Au₃In₂Ag in C2/m, at 6 GPa by DFT-r2SCAN (remark: doubtful: two programs disagree under PBEsol) -> lattice constant a 8.913 Å, lattice parameter b 5.141 Å, unit-cell parameter c 5.648 Å, mass per unit volume 13.97 g/cm3, average nearest-neighbor distance 2.785 Å, shortest Au–neighbor distance in the first coordination shell 2.766 Å
HfMoN₂ in Pnnm, under uniaxial strain of +0.5% in the [010] direction by PET-OMAD-S (machine-learned potential) -> cell volume per atom 10.8 Å³/atom
wurtzite gallium phosphide, under uniaxial strain of +2.4% in the [112̄0] direction by DFT-r2SCAN -> cell volume per atom 20.5 Å³/atom [measured: unstrained GaP (F-43m): volume = 20.24 Å³/atom (diffraction)]
Sn in Fm-3m by DFT-PBEsol -> cell volume per atom 26.5 Å³/atom [measured: Sn (I41/amd): volume = 27.05 Å³/atom (diffraction)]
Cd2SSe in R3m by PET-OMat-S (machine-learned potential) -> lowest zone-center optical phonon frequency (negative if imaginary) 38.01 1/cm
PbY₂Ta₂O₉ in I4/mmm, at 4 GPa by DFT-HSE06 -> computed E_g^dir 3.922 eV
tungsten dioxide in Pa3̄ by DFT-PBEsol -> K_0 313 GPa
Ti3VSi8 in Amm2 by DFT-PBE -> mean density of states in a window of roughly ±0.4 eV centred on E_F 0.381 states/eV per atom
CrMoN2 in R-3m by DFT-PBE (remark: not the ground state) -> net magnetic moment μ 0.70 μ_B/atom
La2Pd3IrGa4 in P4mm by DFT-r2SCAN -> mean density of states in a window of roughly ±0.2 eV centred on E_F 0.791 states/eV per atom
Hf₂Si₂PI in P4mm, under uniaxial strain of -1% in the [001] direction by DFT-PBEsol -> cell volume per atom 18.6 Å³/atom
indium monoselenide in P6₃/mmc, using the InTe cell parameters by DFT-PBE -> mean density of states in a window of roughly ±0.2 eV centred on E_F 0.470 states/eV per atom
zinc-blende AlP in F-43m by PET-OMat-S (machine-learned potential) -> cell volume per atom 20.9 Å³/atom
Ti₃SiO₈ in P2/m by GFN1-xTB (tight binding) -> m_h* (harmonic average over directions) 0.931 m₀
6H-silicon carbide in P6₃mc, starting from P63mc structure 2 by DFT-r2SCAN -> cell volume per atom 10.3 Å³/atom [measured: volume = 10.36 Å³/atom (6-layer polytype, diffraction)]
CrOsO6 in P4/mbm, -1% biaxial strain in the (001) plane by DFT-PBEsol -> cell volume per atom 11.6 Å³/atom
hexagonal zinc selenide, +3% biaxial strain parallel to (0001) by PBEsol+D3 -> strain-induced change in total energy 15.84 meV atom⁻¹, average in-plane normal stress (+ tensile, − compressive) 3.479 GPa
TaMo₃S₈ in Pmm2, -2.4% strain along [001], no Poisson relaxation by DFT-PBE -> computed band gap 0.00 eV
Cr4C3N in Pm-3m by SevenNet-0 (machine-learned potential) (remark: not the ground state) -> second-order elastic constant C11 379.1 GPa, second-order elastic constant C12 144.8 GPa, second-order elastic constant C44 -9.90 GPa
niobium in Fm3̄m by PET-OMat-S (machine-learned potential) -> cell volume per atom 18.9 Å³/atom [measured: Nb (Im-3m): volume = 17.98 Å³/atom (diffraction)]
B6P5As in Cm by DFT-r2SCAN (remark: doubtful) -> conduction-band effective mass 0.31 m₀
Re₃Mn₃In₂C₂ in P4mm by DFT-r2SCAN (remark: not the ground state) -> net magnetic moment μ 1.11 μ_B/atom
Heusler MnCo₂Ga in Fm3̄m by PW91 -> mean density of states in a window of roughly ±0.2 eV centred on E_F 0.541 states/eV per atom, mean carrier speed at the Fermi energy 1.956 10⁵ m/s, degree of spin polarisation around E_F 75.52 %, highest spin moment of any atom 2.623 μ_B [measured: ordered moment = 3 μB (L21, for Mn)]
CuSn₃O₄ in P4mm, -1% biaxial strain parallel to (001) by rev-vdW-DF2 -> lattice constant a 3.806 Å, unit-cell parameter c 9.169 Å, mass per unit volume 6.047 g/cm3, average nearest-neighbor distance 2.125 Å, shortest Sn–neighbor distance in the first coordination shell 2.232 Å, longest Sn bond length in the first coordination shell 2.248 Å
TaMo2ReS8 in P2/m by rev-vdW-DF2 -> cell volume per atom 17.8 Å³/atom
Cd₂TeS in Cm by DFT (LDA) -> cell volume per atom 28.6 Å³/atom
zinc-blende beryllium sulfide, -3% strain along [001], no Poisson relaxation by PBEsol+D3(BJ)-ATM -> lowest zone-center optical phonon frequency (negative if imaginary) 620.0 1/cm, mean electronic dielectric constant ε_∞ 5.491, long-wavelength index of refraction (isotropic average) 2.343, refractive index difference n_e − n_o -0.022
half-Heusler ScPdSb, +1.5% biaxial strain parallel to (110) by DFT-PBEsol -> cell volume per atom 21.1 Å³/atom
ScCu2InO4 in P-3m1 by DFT-PBE -> lowest zone-center optical phonon frequency (negative if imaginary) 45.04 1/cm
Hg₂AsBr in R3m by PET-MAD-S 1.6 (machine-learned potential) (remark: without LO-TO splitting) -> highest phonon wavenumber at q = 0 (without LO–TO splitting) 202 1/cm
In2GaP3 in P3m1 by DFT-PBEsol -> cell volume per atom 23.6 Å³/atom
PtMoSe₄ in P3̄m1 by rev-vdW-DF2 (remark: doubtful: the average over energy may be far from the value at the Fermi level itself, and can even change the other way) -> mean density of states in a window of roughly ±0.2 eV centred on E_F 0.263 states/eV per atom